dolomite CaMgC2O6 [R-3], +1.5% uniaxial strain along [0001] | PET-OMAD-S (machine-learned potential) | cell volume per atom 10.7 Å³ per atom; vs measured: unstrained CaMgC2O6 (R-3): volume = 10.71 Å³/atom (diffraction)
cubic O8 Pb1 Zr3 [P-43m, cubic] | DFT-LDA | cell volume per atom 11.1 Å³ per atom
tetragonal Lu1 Sb1 Sr1 [I4/mmm, tetragonal] | HSE06 hybrid DFT | cell volume per atom 32.3 Å³ per atom
rhombohedral Br1 H1 Te1 Zr1 [R3m, rhombohedral] | BEEF-vdW | cell volume per atom 22.8 Å³ per atom
orthorhombic dicadmium stannate, +1.2% biaxial strain parallel to (100) | r2SCAN meta-GGA | cell volume per atom 12.9 Å³ per atom; vs measured: unstrained Cd2SnO4 (Pbam): volume = 12.51 Å³/atom (diffraction)
chalcopyrite AgInS2 [I-42d] | SevenNet-l3i5 (machine-learned potential) | cell volume per atom 25.3 Å³ per atom; vs measured: volume = 24.16 Å³/atom (diffraction)
LiAg2SO4F [P-42m] | BLYP | cell volume per atom 14.1 Å³ per atom
KY2F7 [Cmmm] | mBEEF | cell volume per atom 17.1 Å³ per atom
zinc blende beryllium monosulfide, uniaxially strained by +2% along [110] | DFT (PBEsol) | cell volume per atom 14.3 Å³ per atom
tetragonal Hg4 S1 Se1 Te2 [I-42m, tetragonal] | r2SCAN meta-GGA | cell volume per atom 31.5 Å³ per atom
rhombohedral As1 Cd1 In1 S1 [R3m, rhombohedral] | PET-OMAD-S (machine-learned potential) | cell volume per atom 26.6 Å³ per atom
MgLaScCd [F-43m], +2% uniaxial strain along [100] | r2SCAN+D3(BJ) | cell volume per atom 26.3 Å³ per atom
SrBi2O6 [P-31m], +4.5% biaxial strain in the (10-10) plane | r2SCAN+SOC | cell volume per atom 16.9 Å³ per atom; vs measured: unstrained SrBi2O6 (P-31m): volume = 15.77 Å³/atom (diffraction)
orthorhombic Mo2 Pb1 Sn3 [Fmm2, orthorhombic] | r2SCAN meta-GGA | cell volume per atom 21.3 Å³ per atom
rhombohedral In4 S1 Se3 [R3m, rhombohedral], at 2 GPa | HSE06+D3(BJ) | cell volume per atom 26.0 Å³ per atom
OII-hafnium(IV) oxide, +1.2% biaxial strain parallel to (001) | r2SCAN+SOC | cell volume per atom 10.0 Å³ per atom; vs measured: unstrained HfO2 (P21/c): volume = 11.53 Å³/atom (diffraction)
tetragonal Ga2 Mg1 N4 Si1 [I-42m, tetragonal], -1.5% biaxial strain parallel to (001) | r2SCAN meta-GGA | cell volume per atom 10.8 Å³ per atom
rhombohedral Al1 In1 O3 [R3m, rhombohedral], uniaxially strained by +1.5% along [11-20] | r2SCAN meta-GGA | cell volume per atom 10.9 Å³ per atom
orthorhombic La1 Pt4 Zn1 [Cmmm, orthorhombic] | MACE-MPA-0 (machine-learned potential) | cell volume per atom 18.7 Å³ per atom
tetragonal Ag1 Au3 Cu2 [P4/mmm, tetragonal] | DFT-LDA (remark: doubtful: it relaxed to a cell whose proportions differ from the given one's by over 8%) | cell volume per atom 14.7 Å³ per atom
rhombohedral Hg1 Pb3 Te4 [R3m, rhombohedral] | r2SCAN meta-GGA | cell volume per atom 43.7 Å³ per atom
tetragonal Al1 Ca1 Mg1 Zn2 [I-4m2, tetragonal] | r2SCAN meta-GGA (remark: doubtful: two programs disagree under PBEsol) | cell volume per atom 20.6 Å³ per atom
Ca6InGaO2 [Fm-3m] | DFT (PBEsol) | cell volume per atom 21.8 Å³ per atom
rhombohedral Cu1 F2 Na1 [R-3m, rhombohedral] | DFT (PBEsol) | cell volume per atom 14.1 Å³ per atom
orthorhombic Mn1 O8 Sn2 Ti1 [Immm, orthorhombic] | PET-OMat-S (machine-learned potential) | cell volume per atom 11.4 Å³ per atom
Fr2KScBr2Cl4 [I4/mmm] | DFT (PBEsol) | cell volume per atom 33.8 Å³ per atom
tetragonal Al1 Ca3 Mg2 [P4/mmm, tetragonal] | BEEF-vdW | cell volume per atom 29.4 Å³ per atom
MgInCu4 [F-43m] | HISS | cell volume per atom 14.6 Å³ per atom
tetragonal Cu1 Pt1 Ti1 [P4/nmm, tetragonal] | HSE06 hybrid DFT | cell volume per atom 14.6 Å³ per atom
hexagonal Al1 In1 Ti4 [P-6m2, hexagonal] | r2SCAN meta-GGA | cell volume per atom 17.4 Å³ per atom
trigonal lithium gallium ditelluride [P3m1, trigonal] | r2SCAN+rVV10 | cell volume per atom 26.6 Å³ per atom
orthorhombic cupric telluride, +3% biaxial strain parallel to (001) | rVV10 | cell volume per atom 24.2 Å³ per atom; vs measured: unstrained CuTe (Pmmn): volume = 21.37 Å³/atom (diffraction)